PBE predicts that Sn2SiGe3 in P3m1 has a formation energy per atom of 0.12 eV/atom.
MACE-MPA-0 (machine-learned potential) gives As4SeO in #7 (remark: doubtful: it includes the strain energy of another functional's geometry) a formation energy per atom of -0.14 eV/atom.
PBE+D3(BJ) predicts that InSbSTe2 in #160 has a formation energy per atom of -0.27 eV/atom.
LDA gives Ge2InGaTe5 in #156 (at 3 GPa) a D(EF) of 0.378 states/eV per atom.
RPBE predicts that YInN2 in #156 (remark: without LO-TO splitting) has a highest phonon wavenumber at q = 0 (without LO–TO splitting) of 509 cm⁻¹.
LDA predicts that Cd3Zn3TeS2Se3 in #157 has a volume per atom of 24.5 Å³/atom.
PBE predicts that Fe2PtPdNi2 in #10 (under +2.25% shear between [001] and [010]) has a magnetization M of 1.28 μB per atom.
HSE06+D3(BJ) gives hexagonal BaVS3 in P63/mmc a calculated bandgap energy of 0.00 eV.
PBE0@PBE predicts that KNaLi2Se2 in #99 (-1% equibiaxial strain in (001)) has a calculated bandgap energy of 3.72 eV.
PET-OMAD-S (machine-learned potential) gives W2MoO9 in #65 (remark: without LO-TO splitting) a highest phonon wavenumber at q = 0 (without LO–TO splitting) of 947 cm⁻¹.
PBE gives SnSi6C7 in #160 (+3% [11-20] uniaxial strain, lateral dimensions fixed) a mean nearest-neighbor separation of 1.913 Å, a smallest first-neighbour distance of carbon of 1.857 Å and a longest C–X distance (X = first-shell neighbor) of 2.072 Å.
PBE predicts that rutile tungsten(IV) oxide in #136 has a volume per atom of 11.1 Å³/atom. Experiment gives WO2 (P21/c) a volume of 11.09 Å³/atom (diffraction).
SCAN gives CuIn2Te4 in #82 (ε_biax = +2% in the (100) plane, all other strains zero) a density of states within about 0.2 eV of the Fermi energy of 0.535 states/eV per atom.
PET-OMAD-S (machine-learned potential) gives 2H-tungsten disulphide in #194 (remark: doubtful: it includes the strain energy of another functional's geometry) a formation energy per atom of -0.91 eV/atom. Experimentally, WS2 (P63/mmc) has a formation enthalpy of -62 kcal/mol (298 K).
PBEsol gives ScZn2Te3H in P-6m2 a density of states within about 0.2 eV of the Fermi energy of 0.150 states/eV per atom.
PBE+U predicts that GdMn4P12 in #204 has a lattice constant a of 7.930 Å.
PBE predicts that Bi2ScAlO6 in #123 has an electron effective mass of 0.17 m0.
PBE+U gives Gd3TiCo in #12 a calculated band gap on the k-point mesh, which may exceed the true gap (0 if below 0.1 eV) of 0.00 eV.
SCAN gives antiperovskite ZnCNi3 a density of states within about 0.2 eV of the Fermi energy of 0.772 states/eV per atom.
PBEsol gives Sr2BiTaO6 in #148 (+1% equibiaxial strain in (0001)) a frequency of the lowest Γ-point optical mode (negative values denote imaginary frequencies) of 70.92 cm⁻¹, an average high-frequency dielectric constant of 5.564, a long-wavelength refractive index n∞ averaged over polarisation directions of 2.359 and a ne − no of -0.055.
PBEsol gives SnGe in #44 a volume per atom of 28.6 Å³/atom.
PBE gives ScN (scandium mononitride) in #194 (initial symmetry P63/mmc) a formation energy per atom of -1.66 eV/atom. Experimentally, ScN (Fm-3m) has a formation enthalpy of -313.8 kJ/mol (298.15 K).
r2SCAN gives Pb3CdSe4 in #12 (ε_biax = +3% in the (100) plane, all other strains zero) a mean nearest-neighbor separation of 2.962 Å, a smallest first-neighbour distance of selenium of 2.897 Å and a longest Se–X distance (X = first-shell neighbor) of 3.385 Å.
PET-OMat-S (machine-learned potential) predicts that BiNbSe4 in #8 has a bulk modulus B0 of 14 GPa.
r2SCAN gives Cd2Hg3SeTe4 in #44 a formation energy per atom of -0.34 eV/atom.
PBEsol gives AlAgO3 in #221 a density of states within about 0.2 eV of the Fermi energy of 0.231 states/eV per atom.
PET-MAD-S 1.6+D3(BJ) (machine-learned potential) gives LT-TiPtGe a formation energy per atom of -0.97 eV/atom.
PBEsol predicts that delta-tungsten mononitride has a formation energy per atom of -0.28 eV/atom. Experimentally, it has a formation enthalpy of -0.127 eV/atom (δ, WC-type, 298 K).
PBEsol gives an isolated sheet of AlCl3 (aluminum trichloride) (biaxial in-plane strain ε = +2%) a hole eff. mass (directional harmonic avg.) of 2.063 m0, a strain energy per atom of 4.663 meV atom⁻¹ and an average in-plane stress σ2D (+ tensile, − compressive) of 0.996 N/m.
PBE+D3(BJ) predicts that ScB7N8 in Cm has a crystal density of 2.567 g/cm3, a mean nearest-neighbor separation of 1.478 Å, a lattice constant a of 14.66 Å, a lattice constant b of 2.569 Å, a unit-cell edge length c of 8.657 Å and a ∠(a, c) of the conventional cell of 112.5 degrees.
r2SCAN gives LaCrGe3 in #194 (+3% equibiaxial strain in (11-20)) a density of states within about 0.2 eV of the Fermi energy of 0.393 states/eV per atom, a DOS spin polarization near EF of 31.86 % and a largest on-site spin moment of 2.808 μB. When unstrained LaCrGe3 (hexagonal BaNiO3-type, P63/mmc) is measured, the ordered moment is 1.25 μB (for Cr).
PBEsol predicts that SrN2 (strontium pernitride) in #139 has a density of states within about 0.2 eV of the Fermi energy of 0.489 states/eV per atom and a Fermi velocity averaged over the Fermi surface of 5.352 10⁵ m/s.